Simulation summary

Crystal	Space group	Method	Remark	Result	observed
cubic Mn2RuSi	F-43m	r2SCAN	doubtful: the run may have ended in a false, metastable or unconverged electronic or spin state	lattice parameter a 5.968 angstrom; density 7.469 g cm⁻³; average nearest-neighbor distance ⟨dNN⟩ 2.584 angstrom	a = 5.826 Å
monoclinic Hf2Zr2Se5Te3	Pm	vdW-DF-cx	-	density of electronic states g(E) within roughly 0.4 eV on either side of the Fermi level 0.212 states/eV per atom	-
trigonal Cd5HgSe4Te2	P3m1	SevenNet-0 (machine-learned potential)	-	bulk modulus K 39 GPa	-
tetragonal Zn3SnTe4	I-42m	r2SCAN	-	lattice parameter a 6.414 angstrom; length of lattice vector c 12.62 angstrom; density 5.281 g cm⁻³; average nearest-neighbor distance ⟨dNN⟩ 2.714 angstrom	-
cubic Co2Sn3Si	Pn-3m	r2SCAN	-	density 7.841 g cm⁻³; average nearest-neighbor distance ⟨dNN⟩ 2.585 angstrom; lattice parameter a 5.969 angstrom; Si–neighbour distance averaged over the 4 closest atoms 2.585 angstrom; Sn–neighbour distance averaged over the 4 closest atoms 2.585 angstrom	-
monoclinic VAu4	C2/m	HSE06	-	density of electronic states g(E) within roughly 0.4 eV on either side of the Fermi level 0.229 states/eV per atom; highest spin moment of any atom 2.565 Bohr magnetons	VAu4 (I4/m): ordered moment 1 μB (for V, pulsed-field magnetization)
tetragonal Li2ZnBr4	P-42m	PBEsol+U+D3(BJ)-ATM	-	atomic volume 25.0 Å³ per atom	Li2ZnBr4 (Pnma): volume 24.79 Å³/atom (diffraction)
orthorhombic Cd2OSe	Pnma	PBE0-1/3	-	calculated Eg^dir 1.584 eV	-